Simulation summary

## ordered TiSi$_{0.5}$Ge$_{0.5}$ (space group C2/m)
PBEsol results
atomic volume: 14.9 Å^3/atom

## InGaAl2O6 (space group R3)
PBE+D3(BJ) results
atomic volume: 9.9 Å^3/atom

## GeSnSi2O8 (space group P2/m)
optB86b-vdW results
atomic volume: 9.4 Å^3/atom

## Cu$_{2}$ZrP$_{2}$ (space group P$\bar{3}$m1)
PBEsol results
atomic volume: 15.0 Å^3/atom

## BaZnF$_{4}$ (space group Cmc2$_{1}$)
r²SCAN+D3(BJ)-ATM results
atomic volume: 14.7 Å^3/atom
observed: volume = 14.81 Å³/atom (100 K, diffraction)

## Na$_{4}$InVO$_{6}$ (space group Cm)
PET-OMAD-S+D3(BJ) (machine-learned potential) results
atomic volume: 14.3 Å^3/atom

## Cr$_{3}$CoS$_{4}$Br$_{4}$ (space group Amm2)
rev-vdW-DF2 results
atomic volume: 21.4 Å^3/atom

## ordered In$_{0.25}$Ga$_{0.75}$Sb$_{0.5}$As$_{0.5}$ (space group Amm2)
PBE results
atomic volume: 28.3 Å^3/atom

## SrEuSi2Ge2 (space group Imm2)
PET-OMat-S (machine-learned potential) results
atomic volume: 23.5 Å^3/atom

## Si2SnGe (space group Cm)
PBEsol results
atomic volume: 23.9 Å^3/atom

## TlGaAlP3 (space group Imm2)
PET-OMAD-S (machine-learned potential) results
atomic volume: 22.3 Å^3/atom

## ordered Ba$_{0.5}$Sr$_{0.5}$Al$_{2}$Ga$_{2}$ (space group C2/m)
PBE results
atomic volume: 22.4 Å^3/atom

## V4Fe4Bi3As (space group P-43m)
r2SCAN results
atomic volume: 16.2 Å^3/atom

## Sn$_{2}$Si$_{4}$C$_{5}$Ge (space group Cm)
r2SCAN results
atomic volume: 13.6 Å^3/atom

## cubic perovskite CsCdBr3 (space group Pm-3m)
PBEsol results
atomic volume: 33.0 Å^3/atom
observed: volume = 30.28 Å³/atom (diffraction)

## MgSb$_{2}$ (space group P2$_{1}$/m)
PET-MAD-S 1.6 (machine-learned potential) results
remark: doubtful: it relaxed to a cell whose proportions differ from the given one's by over 8%
atomic volume: 30.4 Å^3/atom

## Ta3Ti (space group Fm-3m)
EAM (force field) results
atomic volume: 17.9 Å^3/atom

## TiMo$_{2}$VTe$_{8}$ (space group Pm)
LDA results
atomic volume: 24.3 Å^3/atom

## diamond-cubic Ge (space group Fd$\bar{3}$m)
LDA results
atomic volume: 21.8 Å^3/atom
observed: volume = 22.64 Å³/atom (298 K, diffraction)

## Na$_{3}$PN$_{2}$O$_{6}$ (space group Imm2)
PBEsol results
atomic volume: 14.1 Å^3/atom

## ordered Cd$_{0.25}$Hg$_{0.75}$Te (space group P$\bar{4}$3m)
optB88-vdW results
atomic volume: 37.2 Å^3/atom

## Ga6P3SbAs2 (space group Pm)
MACE-MPA-0 (machine-learned potential) results
atomic volume: 23.1 Å^3/atom

## MgSnZn8O10 (space group P-4)
PBEsol results
atomic volume: 12.4 Å^3/atom

## zincblende AlAs (space group F$\bar{4}$3m)
PET-OMat-S (machine-learned potential) results
atomic volume: 23.6 Å^3/atom
observed: volume = 22.67 Å³/atom (diffraction)

## ordered In$_{0.2}$Ga$_{0.8}$As$_{0.8}$Sb$_{0.2}$ (space group R3m)
PET-OMat-S+D3(BJ) (machine-learned potential) results
atomic volume: 25.2 Å^3/atom

## Ta$_{5}$NbC$_{6}$ (space group Pmmm)
PET-OMat-S (machine-learned potential) results
atomic volume: 11.3 Å^3/atom

## Al$_{3}$BP$_{4}$ (space group P$\bar{4}$3m)
AM05 results
atomic volume: 18.2 Å^3/atom

## Fe$_{2}$O$_{3}$ (space group R$\bar{3}$c)
PBEsol results
atomic volume: 8.5 Å^3/atom
observed: Fe2O3 (C2/c): volume = 10.07 Å³/atom (293 K, diffraction)

## PbSnS$_{2}$ (space group Amm2)
r2SCAN results
atomic volume: 25.5 Å^3/atom

## sphalerite ZnTe
PBEsol results
atomic volume: 27.7 Å^3/atom
observed: volume = 28.22 Å³/atom (diffraction)

## Y$_{2}$SSe$_{2}$ (space group P$\bar{6}$m2)
MACE-MPA-0 (machine-learned potential) results
atomic volume: 30.4 Å^3/atom

## Al$_{6}$P$_{3}$Sb$_{2}$As (space group C2)
PET-MAD-S 1.6 (machine-learned potential) results
atomic volume: 23.7 Å^3/atom